DFT results

* Chevrel phase CaMo6Se8: r2SCAN+rVV10 enthalpy of formation -0.83 eV/atom
* Au4Mo5O17 (P-1, triclinic), ISPIN = 1: HSE06 enthalpy of formation -1.34 eV/atom
* SbSc6Se4 (Cmcm, orthorhombic): r2SCAN enthalpy of formation -1.54 eV/atom
* Ge2O6Zr (P42/mnm, tetragonal): r2SCAN+rVV10 enthalpy of formation -2.42 eV/atom
* NiAs-type TiSb (P63/mmc): r2SCAN enthalpy of formation -0.57 eV/atom [lab value: formation enthalpy -0.6561 eV/atom (powder, 298 K, high-temperature direct synthesis calorimetry)]
* Ni2Te (P4/nmm, tetragonal), ISPIN = 1: r2SCAN+rVV10 enthalpy of formation -0.03 eV/atom
* Ag2Cl5Hg (C2/c, monoclinic): r2SCAN+rVV10 enthalpy of formation -0.66 eV/atom
* MoO5U (Pcca, orthorhombic): r2SCAN+U enthalpy of formation -2.83 eV/atom
* dolomite calcium magnesium carbonate: r2SCAN enthalpy of formation -2.33 eV/atom [lab value: formation enthalpy -2326.3 kJ/mol (298.15 K)]
* GeNb2O6 (C2/c, monoclinic): r2SCAN+rVV10 enthalpy of formation -2.57 eV/atom
* Pa2Pt (Fmmm): r2SCAN enthalpy of formation -0.63 eV/atom
* O4PtV (I41md, tetragonal): r2SCAN enthalpy of formation -1.66 eV/atom